Measurements on CsSbSe2 (P21/c) find a volume of 35.65 Å³/atom (diffraction). DFT-PBE gives CsSbSe2 (P2/c) a volume of 42.2 Å³ per atom.